{"compound": "YbSi", "space_group": "No. 63", "system": "+0.8% uniaxial strain along [100]", "method": "MACE-MPA-0 (machine-learned potential)", "energy relative to the unstrained structure [meV per atom]": 0.395, "uniaxial stress (+ tensile, − compressive) [GPa]": 0.692}
{"compound": "Ta3NbCo8", "space_group": "R3m", "system": "+3% biaxial strain in the (0001) plane", "method": "DFT-PBE", "perpendicular strain ε_⊥ along the (0001) normal [%]": -2.039}
{"compound": "InGa3P3As", "space_group": "P3m1", "method": "PET-OMAD-S (machine-learned potential)", "second-order elastic constant C44 [GPa]": 31.59, "Poisson's ratio (Hill)": 0.272, "empirically estimated Vickers hardness [GPa]": 5.640, "polycrystalline longitudinal elastic wave velocity v_l [km s⁻¹]": 5.077, "transverse wave speed c_T in a polycrystalline solid [km s⁻¹]": 2.841, "Debye temperature Θ_D from the average sound velocity [K]": 335.7}
{"compound": "thorutite (thorium titanate)", "system": "+3% uniaxial strain along [001]", "method": "DFT-r2SCAN", "m_h* (harmonic average over directions) [mₑ]": 1.437, "energy relative to the unstrained structure [meV per atom]": 7.953, "uniaxial stress (+ tensile, − compressive) [GPa]": 6.397}
{"compound": "ordered In1.5Al0.5O3", "space_group": "No. 146", "system": "+1.5% uniaxial strain along [1-100], other dimensions held", "method": "DFT-PBEsol", "calculated band-gap energy [eV]": 1.59}
{"compound": "hcp Co", "space_group": "P63/mmc", "experiment": "a = 2.51, c = 4.07 Å (hcp), density 8.9 g/cm³ (α, hexagonal)", "method": "DFT-PBEsol", "cell parameter a [Å]": 2.453, "c-axis length [Å]": 3.963, "density [g cm⁻³]": 9.476, "mean nearest-neighbor separation [Å]": 2.435, "shortest Co–neighbor distance in the first coordination shell [Å]": 2.435, "longest Co bond length in the first coordination shell [Å]": 2.453}
{"compound": "ordered W0.5Mo0.5S2", "space_group": "No. 164", "system": "-3% biaxial strain in the (0001) plane", "experiment": "unstrained W0.5Mo0.5S2 (alloy, P63/mmc): smallest direct gap 1.85 eV (photoluminescence)", "method": "PBE0@PBE", "calculated minimum direct band gap [eV]": 3.346}
{"compound": "MoCSi", "space_group": "No. 107", "method": "DFT-PBEsol", "remark": "without LO-TO splitting", "highest optical phonon frequency at Γ [1/cm]": 468}
{"compound": "Ba2ZrPbO6", "space_group": "No. 225", "system": "+1% biaxial strain in the (111) plane", "method": "HSE06@PBE", "calculated band-gap energy [eV]": 3.89}
{"compound": "CuCoPtNi", "space_group": "Pmmm", "system": "+1.5% biaxial strain in the (100) plane", "method": "DFT-PBE", "net spin moment [μB/atom]": 0.69}
{"compound": "CuPt-ordered Ga0.5Al0.5As", "method": "DFT-r2SCAN", "remark": "without LO-TO splitting", "highest optical phonon frequency at Γ [1/cm]": 364}
{"compound": "Pt2GePb", "space_group": "No. 31", "method": "PET-OMat-S (machine-learned potential)", "modulus of rigidity (Hill average) [GPa]": 29.66, "VRH Young's modulus [GPa]": 81.41}
{"compound": "Ba2BiNbO6", "space_group": "No. 25", "experiment": "Ba2BiNbO6 (double perovskite, R-3): band gap 2.8 eV (film, 300 K, UV-vis-NIR absorption)", "method": "HSE06@PBE", "calculated band-gap energy [eV]": 2.75}
{"compound": "wurtzite MgTe", "space_group": "P63mc", "system": "+1% biaxial strain in the (0001) plane, other dimensions held", "experiment": "unstrained MgTe (β, wurtzite, P63mc): band gap 3.49 eV (direct)", "method": "DFT-HSE06", "calculated band-gap energy [eV]": 3.01}
{"compound": "Cd4S2SeTe", "space_group": "No. 156", "method": "PBE+D3", "remark": "doubtful: it includes the strain energy of another functional's geometry", "E_form [eV/atom]": -0.58}
{"compound": "NaGaTe2", "space_group": "No. 140", "method": "DFT-r2SCAN", "lowest Γ-point phonon frequency excluding acoustic modes (imaginary reported as negative) [1/cm]": 62.67}
{"compound": "Y6InAlN8", "space_group": "No. 12", "method": "DFT-PBEsol", "bulk modulus K [GPa]": 176}
{"compound": "Ti2ScBiO6", "space_group": "No. 146", "method": "SevenNet-0 (machine-learned potential)", "remark": "doubtful: it relaxed to a cell whose proportions differ from the given one's by over 8%", "second-order elastic constant C44 [GPa]": 46.06}
{"compound": "LaB3O6 (lanthanum metaborate)", "space_group": "No. 5", "method": "DFT-PBE", "m_h* (harmonic average over directions) [mₑ]": 3.331}
{"compound": "ScInAl2N4", "space_group": "No. 156", "method": "GW (G0W0 from PBE)", "calculated minimum direct band gap [eV]": 2.536}
{"compound": "NiAl", "space_group": "Cmcm", "experiment": "NiAl (CsCl structure, Pm-3m): band gap 0 eV (metallic, no gap)", "method": "DFT-PBE", "calculated band-gap energy [eV]": 0.00}
{"compound": "Ni6Si2Ge", "space_group": "No. 174", "system": "at 20 GPa", "method": "DFT (LDA)", "average volume per atom [Å3/atom]": 9.8}
{"compound": "BaPbSn2O6", "space_group": "No. 123", "system": "-0.5% uniaxial strain along [001]", "method": "SevenNet-0 (machine-learned potential)", "energy relative to the unstrained structure [meV per atom]": 0.248, "uniaxial stress (+ tensile, − compressive) [GPa]": -1.114}
{"compound": "ordered Hf0.5Zr0.5I4", "space_group": "No. 3", "method": "DFT-PBE", "remark": "doubtful: it includes the strain energy of another functional's geometry", "E_form [eV/atom]": -1.08}